We ran rev-vdW-DF2 on PtReSe2Te2 (space group Pm) and found that its volume is 23 A^3/atom.
When gamma-Ge$_3$N$_4$ (space group Fd$\bar{3}$m) is calculated with GGA-PBE, the lowest q = 0 optical phonon frequency ν$_{opt}$ (minus sign if imaginary) is 144.4 1/cm, the ε$_∞$ (isotropic average) is 7.058, the isotropically averaged refractive index n(λ → ∞) is 2.657 and the signed birefringence (n$_ε$ − n$_ω$) is 0.000. In the lab, it shows a refractive index of 2.4 (Brillouin scattering combined with laser ultrasonics).
We ran GGA-PBE on SnSi$_4$CGe$_4$ (space group R3m) and found that its volume is 21 A^3/atom.
When ordered Mg$_{0.5}$Zn$_{0.5}$Te (space group P3m1) (+2.4% biaxial strain in the (0001) plane) is calculated with GGA-PBEsol, the average electron effective mass is 0.12 m0.